| formula | space group | system | lab value | theory | computed minimum direct band gap [eV] |
|---|---|---|---|---|---|
| KScBi2O6 | #146 | - | - | HSE06 | 1.615 |
| NaCu2VS4 | P-42m | +2.4% uniaxial strain along [110] | - | LDA | 1.054 |
| Pb4Bi4Se5Te5 | Pm | - | - | r2SCAN | 0.874 |
| InGa7Se5S3 | P3m1 | at 1.5 GPa | - | rev-vdW-DF2 | 0.752 |
| C30H12O4 | #2 | at a pressure of 2 GPa | C30H12O4 (P-1): optical gap = 2.2 eV (film, UV-vis absorption onset) | HSE06+D3(BJ) | 1.835 |
| anti-B-sesquioxide-type Mg3N2 | C2/m | - | Mg3N2 (anti-bixbyite, Ia-3): band gap = 2.8 eV | DD-RSH-CAM | 2.972 |
| C4H6N4O3Se2 | #2 | ε_biax = -2.4% in the (100) plane, all other strains zero | - | r²SCAN+D3(BJ)-ATM | 3.391 |
| CaSeO4 | I41/a | on the lattice of CaMoO4 | - | LDA | 2.684 |